Simulation summary

SevenNet-l3i5 (machine-learned potential) predicts that the Pt-Ni-Al compound Pt2NiAl3 in R3m (-0.5% isotropic strain within the (11-20) plane) has a volume of 17 Å³ per atom.
PET-OMAD-S (machine-learned potential) gives Be2C3 in Pnnm (+2.4% uniaxial strain along [010]) a volume of 8 Å³ per atom.
r2SCAN+D3(BJ) gives rubidium lithium tin chloride (RbLiSnCl6) in P312 (P = 1 GPa) a volume of 28 Å³ per atom.
DFT-PBEsol predicts that Na4H4TeS3 in P1 has a volume of 18 Å³ per atom.
PET-OMat-S (machine-learned potential) gives GaIn6N2As5 in R3m a volume of 25 Å³ per atom.
HSE12s+SOC predicts that the Ti-Au-In compound TiAuIn2 in P4/mmm (under uniaxial strain of -2.4% in the [001] direction) has a volume of 19 Å³ per atom.
DFT (LDA) predicts that magnesium rhodium silicide (MgRh2Si) in Fm-3m has a volume of 13 Å³ per atom.
DFT-HSE06 predicts that ordered SrAgP0.5As0.5 in P-6m2 has a volume of 24 Å³ per atom.
DFT-HSE06 gives cobalt palladium zinc nitride (CoPdZn2N) in P4/mmm a volume of 12 Å³ per atom.
PET-OMat-S (machine-learned potential) predicts that the Hf-Ru-Ga compound Hf3Ru2Ga in P4/mmm has a volume of 18 Å³ per atom.
HSEsol gives Zr3Ag3Cu2 in P-62m a volume of 18 Å³ per atom.
SevenNet-0+D3(BJ) (machine-learned potential) predicts that Be2Zn3Se4Te in R3m (-3% biaxial strain in the (11-20) plane) has a volume of 21 Å³ per atom.
DFT-PBEsol gives Ag2HgSnSTe3 in Cm (at 2 GPa) a volume of 29 Å³ per atom.
PET-OMat-S (machine-learned potential) predicts that Na2LaScSeS3 in Pm (+2% isotropic strain within the (010) plane) has a volume of 25 Å³ per atom.
DFT (LDA) gives the Hf-Pt-Au compound HfPtAu2 in P4/mmm a volume of 17 Å³ per atom.
r2SCAN+rVV10+SOC predicts that Li2CdSiSeTe3 in Cm has a volume of 28 Å³ per atom.
DFT-PBEsol gives the Ti-W-Zn compound TiWZn4 in P4/mmm a volume of 14 Å³ per atom.
DFT (LDA) gives magnesium cadmium zinc sulfide (MgCd2Zn3S6) in P3m1 a volume of 21 Å³ per atom.
DFT-PBEsol gives niobium cadmium carbide (Nb2CdC) in P63/mmc a volume of 15 Å³ per atom.
DFT-r2SCAN predicts that RbAg2RhF6 in R-3 (-0.8% biaxial strain in the (11-20) plane) has a volume of 16 Å³ per atom.
DFT-r2SCAN gives Ga2Se2Te in I41md a volume of 29 Å³ per atom. Measurements on Ga2Se2Te (I41md) find a volume of 28.26 Å³/atom (diffraction).
DFT-r2SCAN predicts that the Ca-Rh-Sn compound CaRhSn in P4/nmm has a volume of 23 Å³ per atom.
DFT-r2SCAN gives AlB2-type ScB2 a volume of 10 Å³ per atom. Measurements on ScB2 (P6/mmm) find a volume of 10.08 Å³/atom (diffraction).
DFT-HSE06 gives NiCo2SiGe in P-6m2 (at 6 GPa) a volume of 12 Å³ per atom.